Computed values

In experiments on NdFe4Al8 (I4/mmm), a = 8.78, c = 5.04 Å (ThMn12 type, X-ray diffraction). At the PBE level, NdFe₄Al₈ [I4/mmm] shows a lattice constant a of 8.780 Å and a lattice constant c of 5.037 Å.

According to PBE, SrCaSn₂O₆ [P4/mmm] has an electron effective mass of 0.19 m_e.

At the PBEsol level, TaNiSi₂ [I4/mmm] (at 5 GPa) shows a volume of 13 Å³/atom.

As measured, unstrained InSb (zinc blende, F-43m) has a highest zone-centre phonon of 180 cm⁻¹ (Raman spectroscopy). According to PET-OMat-S (machine-learned potential), indium(III) antimonide (-1% biaxial strain in the (111) plane) (remark: without LO-TO splitting) has a highest zone-center phonon of 165 cm-1.